Computed values

orthorhombic Pt2GaSb in Pmn21 was studied in GGA-PBEsol, where its volume equals 17.7 Å³/atom.

Within GGA-PBE, B20 NiSi (-3% uniaxial deformation along [111]) is found to have a volume of 11.4 Å³/atom. Measurements on unstrained NiSi (Pnma) find a volume of 12.09 Å³/atom (diffraction).

rhombohedral BiSbSeTe2 in R3m (+1.2% uniaxial deformation along [0001]) was studied in PBE+D3(BJ), where its volume equals 30.7 Å³/atom.

Within PBE+U, Mn6PtGe2O9 in Fm-3m is found to have a volume of 14.2 Å³/atom.

Within PET-OMat-S (machine-learned potential), tetragonal MgY2O4 in I4/mmm (under 2 GPa) is found to have a volume of 12.1 Å³/atom.

cubic SrRuO3 was studied in CHGNet 0.3.0 (machine-learned potential), where its volume equals 12.6 Å³/atom. Experimentally, SrRuO3 (Pnma) has a volume of 12.08 Å³/atom (diffraction).

cubic MgO in Fm-3m was studied in CHGNet 0.3.0 (machine-learned potential), where its volume equals 9.6 Å³/atom. As measured, MgO (Fm-3m) has a volume of 9.34 Å³/atom (diffraction).

trigonal ordered Ga0.5Al0.5P in P3m1 was studied in GGA-PBE, where its volume equals 20.9 Å³/atom.

tetragonal PdPtZn2 in P4/mmm was studied in SevenNet-0 (machine-learned potential), where its volume equals 14.6 Å³/atom.

rhombohedral AgInSe2 in R-3m (+1.6% uniaxial deformation along [1-100]) was studied in PET-OMat-S (machine-learned potential), where its volume equals 23.2 Å³/atom. Measurements on unstrained AgInSe2 (I-42d) find a volume of 27.00 Å³/atom (diffraction).

HfSiO4 in F-43m was studied in MACE-MPA-0+D3(BJ) (machine-learned potential), where its volume equals 23.3 Å³/atom. In experiments on HfSiO4 (I41/amd), the volume is 10.73 Å³/atom (diffraction).

Within MACE-MPA-0 (machine-learned potential), Al2NP in P-4m2 (Pm order with 67% unlike pairs) is found to have a volume of 14.8 Å³/atom.

orthorhombic TiW in Cmmm (+2% isotropic strain within the (010) plane) was studied in r²SCAN, where its volume equals 16.3 Å³/atom.

PbLaTi2O6 in R32 was studied in PET-OMat-S (machine-learned potential), where its volume equals 12.5 Å³/atom.

wurtzite GaAs was studied in r²SCAN, where its volume equals 22.9 Å³/atom. As measured, GaAs (F-43m) has a volume of 22.59 Å³/atom (diffraction).

CaWO4 in I41/a (at 6 GPa) was studied in GGA-PBE, where its volume equals 12.6 Å³/atom. Experiment gives CaWO4 (I41/a) at ambient pressure a volume of 13.02 Å³/atom (298 K, diffraction).